{"compound": "rhombohedral CaBa2B6O12", "space_group": "#166", "method": "r²SCAN", "mean atomic volume [Å^3/atom]": 11.1, "observed": "CaBa2B6O12 (R-3): volume = 12.48 Å³/atom (diffraction)"}
{"compound": "tetragonal CoLuI4F", "space_group": "#112", "method": "r²SCAN+U", "density [g/cm³]": 4.59, "formation energy ΔEcp relative to the most competing phases [meV atom⁻¹]": 40}